Calculated properties

| Crystal | Space group | System | Functional | Volume per atom [A^3/atom] | measured |
|---|---|---|---|---|---|
| Sr2HfSnO6 | I4/m | +2% uniaxial strain along [110] | LDA | 13 | - |
| rhombohedral SiGe | #166 | - | GFN1-xTB (tight binding) | 23 | - |
| GeSiCSn | R3m | - | PBE | 19 | - |
| InGa3O6 | Cm | - | PET-OMAD-S+D3(BJ) (machine-learned potential) | 11 | - |
| trigonal SnGe11 | #156 | - | GFN1-xTB (tight binding) | 25 | - |
| Chevrel phase Mo6FeSe8 | - | - | MACE-MPA-0 (machine-learned potential) | 20 | - |
| cubic GaSn3 | #225 | external pressure of 6 GPa | PBE | 24 | - |
| tetragonal Ba2ZrSnO6 | #123 | biaxially strained by +3.6% in the (110) plane | MACE-MPA-0+D3(BJ) (machine-learned potential) | 16 | - |
| orthorhombic CuZnF3 | #63 | external pressure of 16 GPa | MACE-MPA-0 (machine-learned potential) | 10 | - |
| orthorhombic ZrNbN2 | #38 | - | r2SCAN | 11 | - |
| TaGa3 | I4/mmm | - | PBEsol | 16 | volume = 16.05 Å³/atom (diffraction) |
| InGa3Se4 | P3m1 | - | PBEsol+D3 | 25 | - |